First-principles data

When C14 TaCo2 (uniaxial strain ε = +3% along [11-20]) is calculated with r²SCAN, the length of lattice vector c is 7.651 Å, the crystal density is 13.22 g/cm3, the average nearest-neighbor distance is 2.476 Å, the smallest first-neighbour distance of cobalt is 2.345 Å, the distance from Co to its farthest first-shell neighbor is 2.432 Å and the mean lateral strain ε_lat is -0.796 %. When unstrained TaCo2 (α, MgZn2 type, P63/mmc) is measured, a = 4.797, c = 7.827 Å (X-ray diffraction) and the density is 12.73 g/cm³ (X-ray density, X-ray diffraction).
When MgBe2Zn2S5 (R3m) (-3% biaxial strain in the (10-10) plane) is calculated with HSE06, the length of lattice vector c is 44.57 Å, the crystal density is 3.166 g/cm3, the average nearest-neighbor distance is 2.185 Å, the smallest first-neighbour distance of beryllium is 2.049 Å, the distance from Be to its farthest first-shell neighbor is 2.268 Å and the ε⊥ (normal to the (10-10) plane) is 2.697 %.
We ran r²SCAN on Y2AuPd3 (P4mm) (uniaxial strain ε = +1.5% along [100]) and found that its length of lattice vector c is 8.938 Å, its crystal density is 9.796 g/cm3, its average nearest-neighbor distance is 2.940 Å, its smallest first-neighbour distance of gold is 2.963 Å, its distance from Au to its farthest first-shell neighbor is 3.009 Å and its mean lateral strain ε_lat is -0.567 %.
When LiCaLuF6 (P3) (+0.8% uniaxial strain along [1-100]) is calculated with r²SCAN, the length of lattice vector c is 3.550 Å, the crystal density is 5.540 g/cm3, the average nearest-neighbor distance is 2.170 Å, the smallest first-neighbour distance of lithium is 2.102 Å and the distance from Li to its farthest first-shell neighbor is 2.243 Å.
When AgCuBi (I4/mmm) (+1.2% uniaxial strain along [100]) is calculated with r²SCAN, the length of lattice vector c is 12.91 Å, the crystal density is 10.39 g/cm3, the average nearest-neighbor distance is 2.732 Å, the smallest first-neighbour distance of silver is 2.658 Å, the distance from Ag to its farthest first-shell neighbor is 3.111 Å and the mean lateral strain ε_lat is -0.366 %.
We ran r²SCAN on MgHf2Ni4Al (P-3m1) ((10-10) biaxial strain, ε = -0.5%) and found that its length of lattice vector c is 7.911 Å, its crystal density is 9.235 g/cm3, its average nearest-neighbor distance is 2.509 Å, its smallest first-neighbour distance of nickel is 2.463 Å, its distance from Ni to its farthest first-shell neighbor is 2.800 Å and its ε⊥ (normal to the (10-10) plane) is 0.494 %.
We ran r²SCAN on La2NiGa10 (I4/mmm) ((100) biaxial strain, ε = +2%) and found that its length of lattice vector c is 26.60 Å, its crystal density is 6.850 g/cm3, its average nearest-neighbor distance is 2.620 Å, its smallest first-neighbour distance of nickel is 2.487 Å, its distance from Ni to its farthest first-shell neighbor is 2.548 Å and its ε⊥ (normal to the (100) plane) is -1.877 %. Experimentally, unstrained La2NiGa10 (Ce2NiGa10 type, I4/mmm) has a = 4.292, c = 26.41 Å.
We ran r²SCAN on C4H7I2NS2 (Cc) (remark: doubtful: two programs disagree under PBEsol) and found that its length of lattice vector c is 12.93 Å. As measured, C4H7I2NS2 (Cc) has a = 16.121, b = 5.95, c = 13.105 Å (293 K, X-ray diffraction, on the paper's own axes).
When HfNi2Si2 (I4/mmm) (uniaxial strain ε = -0.75% along [100]) is calculated with r²SCAN, the length of lattice vector c is 9.638 Å, the crystal density is 8.809 g/cm3, the average nearest-neighbor distance is 2.367 Å, the smallest first-neighbour distance of hafnium is 2.864 Å, the distance from Hf to its farthest first-shell neighbor is 3.055 Å and the mean lateral strain ε_lat is 0.237 %.
We ran r²SCAN on OsTlBr6 (R-3m) (-1.5% uniaxial strain along [11-20]) and found that its length of lattice vector c is 8.532 Å, its crystal density is 5.653 g/cm3, its average nearest-neighbor distance is 2.590 Å, its smallest first-neighbour distance of bromine is 2.464 Å and its distance from Br to its farthest first-shell neighbor is 2.467 Å.
We ran r²SCAN on WRhNi2 (I4/mmm) ((100) biaxial strain, ε = -1.5%) and found that its length of lattice vector c is 7.360 Å, its crystal density is 13.59 g/cm3, its average nearest-neighbor distance is 2.571 Å, its smallest first-neighbour distance of tungsten is 2.568 Å, its distance from W to its farthest first-shell neighbor is 2.626 Å and its ε⊥ (normal to the (100) plane) is 1.841 %.
When C40 titanium disilicide ((10-10) biaxial strain, ε = -1%) is calculated with r²SCAN, the length of lattice vector c is 6.497 Å, the crystal density is 4.191 g/cm3, the average nearest-neighbor distance is 2.543 Å, the smallest first-neighbour distance of silicon is 2.532 Å, the distance from Si to its farthest first-shell neighbor is 2.772 Å and the ε⊥ (normal to the (10-10) plane) is 0.290 %. When TiSi2 (P6422) is measured, a = 4.69, c = 6.49 Å (film, Bragg-Brentano X-ray diffraction). When unstrained TiSi2 (orthorhombic, Fddd) is measured, the density is 4150 kg/m³, or 4.15 g/cm³.
We ran r²SCAN on Ta4Mo3 (I4/mmm) (-2% uniaxial strain along [100]) and found that its length of lattice vector c is 22.80 Å, its crystal density is 14.32 g/cm3, its average nearest-neighbor distance is 2.769 Å, its smallest first-neighbour distance of molybdenum is 2.758 Å, its distance from Mo to its farthest first-shell neighbor is 2.794 Å and its mean lateral strain ε_lat is 0.669 %.
We ran PBEsol on Zr2Ag5 (I4/mmm) (remark: doubtful) and found that its length of lattice vector c is 28.25 Å.
When Re3HfS4Te4 (R3m) is calculated with r²SCAN (remark: doubtful), the length of lattice vector c is 19.39 Å.
When paramelaconite (Cu4O3) (uniaxial strain ε = +1.5% along [100]) is calculated with r²SCAN, the length of lattice vector c is 9.779 Å, the crystal density is 6.008 g/cm3, the average nearest-neighbor distance is 1.860 Å, the smallest first-neighbour distance of copper is 1.825 Å, the distance from Cu to its farthest first-shell neighbor is 1.989 Å and the mean lateral strain ε_lat is -0.366 %. Experiment gives unstrained Cu4O3 (paramelaconite, tetragonal, I41/amd) a = 5.84, c = 9.93 Å and a density of 6.04 g/cm³.
We ran HSE06 on β-beryllium oxide (uniaxial strain ε = -2% along [100]) and found that its length of lattice vector c is 2.688 Å, its crystal density is 2.960 g/cm3, its average nearest-neighbor distance is 1.610 Å, its smallest first-neighbour distance of oxygen is 1.610 Å, its distance from O to its farthest first-shell neighbor is 1.666 Å and its mean lateral strain ε_lat is 0.498 %. When unstrained BeO (rutile, P42/mnm) is measured, the density is 2.69 g/cm³ (high-temperature form, above about 2050 C). When unstrained BeO (tetragonal, rutile-like, P42/mnm) is measured, c = 2.74 Å (high-temperature phase, above 2050-2150 C).
When Mn2MoN (R3m) ((11-20) biaxial strain, ε = -1%) is calculated with PBEsol, the length of lattice vector c is 20.34 Å, the crystal density is 8.872 g/cm3, the average nearest-neighbor distance is 2.114 Å, the smallest first-neighbour distance of nitrogen is 1.930 Å, the distance from N to its farthest first-shell neighbor is 1.973 Å and the ε⊥ (normal to the (11-20) plane) is 0.920 %.
When ZnSe (P42/mnm) (+1.5% biaxial strain in the (100) plane) is calculated with HSE06, the length of lattice vector c is 4.109 Å, the crystal density is 4.868 g/cm3, the average nearest-neighbor distance is 2.461 Å, the smallest first-neighbour distance of zinc is 2.461 Å, the distance from Zn to its farthest first-shell neighbor is 2.523 Å and the ε⊥ (normal to the (100) plane) is -1.978 %. Experiment gives unstrained ZnSe (F-43m) a density of 5.26 g/cm³ (300 K).
When sulfur trioxide (SO3) (P21/c) is calculated with r2SCAN+D3(BJ) (remark: doubtful: two programs disagree under rev-vdW-DF2), the length of lattice vector c is 8.819 Å. Experimentally, it has a = 6.2, b = 4.06, c = 9.31 Å (X-ray diffraction, on the paper's own axes).
When RuCu3Al5 (I-4m2) (-1.2% uniaxial strain along [100]) is calculated with r²SCAN, the length of lattice vector c is 17.70 Å, the crystal density is 5.122 g/cm3, the average nearest-neighbor distance is 2.421 Å, the smallest first-neighbour distance of aluminum is 2.397 Å, the distance from Al to its farthest first-shell neighbor is 3.058 Å and the mean lateral strain ε_lat is 0.407 %.
We ran r²SCAN on SrLaCu2Ge12 (I4/mmm) ((100) biaxial strain, ε = -1%) and found that its length of lattice vector c is 13.18 Å, its crystal density is 6.218 g/cm3, its average nearest-neighbor distance is 2.587 Å, its smallest first-neighbour distance of copper is 2.622 Å, its distance from Cu to its farthest first-shell neighbor is 2.916 Å and its ε⊥ (normal to the (100) plane) is 1.492 %.
When Pu2Pd2In (P4/mbm) is calculated with PBEsol (remark: not the ground state; doubtful), the length of lattice vector c is 3.910 Å.
We ran r²SCAN on AgCuHgSnTe4 (I-4) (uniaxial strain ε = -1.5% along [100]) and found that its length of lattice vector c is 12.58 Å, its crystal density is 6.507 g/cm3, its average nearest-neighbor distance is 2.660 Å, its smallest first-neighbour distance of mercury is 2.862 Å, its distance from Hg to its farthest first-shell neighbor is 2.862 Å and its mean lateral strain ε_lat is 0.595 %.
When Zr2Co3Ni (R-3m) ((10-10) biaxial strain, ε = +1.5%) is calculated with r²SCAN, the length of lattice vector c is 11.98 Å, the crystal density is 8.460 g/cm3, the average nearest-neighbor distance is 2.553 Å, the smallest first-neighbour distance of zirconium is 2.813 Å, the distance from Zr to its farthest first-shell neighbor is 3.003 Å and the ε⊥ (normal to the (10-10) plane) is -1.187 %.
When K3In2Br5 (I4/mmm) ((100) biaxial strain, ε = -3.6%) is calculated with r²SCAN, the length of lattice vector c is 31.89 Å, the crystal density is 3.562 g/cm3, the average nearest-neighbor distance is 3.182 Å, the smallest first-neighbour distance of indium is 3.190 Å, the distance from In to its farthest first-shell neighbor is 3.308 Å and the ε⊥ (normal to the (100) plane) is 3.488 %.
We ran HSE06 on WInO4 (P-3m1) ((10-10) biaxial strain, ε = -2%) and found that its length of lattice vector c is 7.420 Å, its crystal density is 5.433 g/cm3, its average nearest-neighbor distance is 1.893 Å, its smallest first-neighbour distance of tungsten is 1.736 Å, its distance from W to its farthest first-shell neighbor is 1.793 Å and its ε⊥ (normal to the (10-10) plane) is 1.330 %.
When NiPbH6 (R-3m) ((10-10) biaxial strain, ε = -1.2%) is calculated with HSE06, the length of lattice vector c is 11.68 Å, the crystal density is 6.286 g/cm3, the average nearest-neighbor distance is 1.620 Å, the smallest first-neighbour distance of nickel is 1.487 Å, the distance from Ni to its farthest first-shell neighbor is 1.487 Å and the ε⊥ (normal to the (10-10) plane) is 0.817 %.
We ran r²SCAN on Co4Ag3 (R-3m) (uniaxial strain ε = +1.5% along [11-20]) and found that its length of lattice vector c is 46.12 Å, its crystal density is 9.644 g/cm3, its average nearest-neighbor distance is 2.508 Å, its smallest first-neighbour distance of silver is 2.675 Å, its distance from Ag to its farthest first-shell neighbor is 2.972 Å and its mean lateral strain ε_lat is -0.501 %.
We ran PBEsol on Mn2HgS2Te (I-4m2) (remark: not the ground state; doubtful) and found that its length of lattice vector c is 17.76 Å.
When selenium dioxide (SeO2) (Pmc21) is calculated with HSE06+D3 (remark: doubtful: two programs disagree under rev-vdW-DF2), the length of lattice vector c is 7.803 Å.
We ran HSE06 on ZnGa2SnO6 (R3) (uniaxial strain ε = +2% along [11-20]) and found that its length of lattice vector c is 13.70 Å, its crystal density is 6.597 g/cm3, its average nearest-neighbor distance is 1.953 Å, its smallest first-neighbour distance of zinc is 2.025 Å, its distance from Zn to its farthest first-shell neighbor is 2.302 Å and its mean lateral strain ε_lat is -0.614 %.